DFT results

We ran r2SCAN+D3(BJ)-ATM on C10H8Cl2AgI2N2 (P-1, triclinic) (under biaxial strain of -3.6% in the (001) plane, other dimensions fixed) and found that its near-Fermi-level density of states (DOS, window half-width ≈ 0.4 eV) is 0.109 states/eV per atom, its E_strained − E_unstrained is 4.018 meV atom⁻¹ and its direction-averaged in-plane stress σip (positive for tension) is -1.502 GPa.

We ran rVV10 on C22Br14 (C2/m) and found that its lowest Γ-point phonon frequency excluding acoustic modes (imaginary reported as negative) is -29.75 cm^-1.

We ran DFT (PBEsol) on Ti2RhCu3Al2 (P3m1) and found that its atomic volume is 14.1 A^3/atom.

We ran revPBE0 on Hg3Mg2Te7Zn2 (R3m, rhombohedral) and found that its calculated minimum direct band gap is 1.670 eV.

When Cl5Sb (P63/mmc) at ambient pressure is measured, the volume is 32.43 Å³/atom (diffraction). When Cl5Sb (P63/mmc, hexagonal) (at p = 0.5 GPa) is calculated with rev-vdW-DF2, the atomic volume is 30.0 A^3/atom.

We ran PET-OMat-S (machine-learned potential) on As4U3 (I-43d, cubic) and found that its lowest Γ-point phonon frequency excluding acoustic modes (imaginary reported as negative) is 71.81 cm^-1.

When Cl6InSc (C2, monoclinic) is calculated with rev-vdW-DF2, the electron effective mass m* is 1.17 m_e.

When Mn8CoNi3Al4 (P-43m) (-0.8% uniaxial strain along [110]) is calculated with PBEsol+DMFT, the largest screened d-shell local moment in the paramagnetic phase is 2.543 Bohr magnetons and the maximum equal-time d-shell moment is 2.975 Bohr magnetons.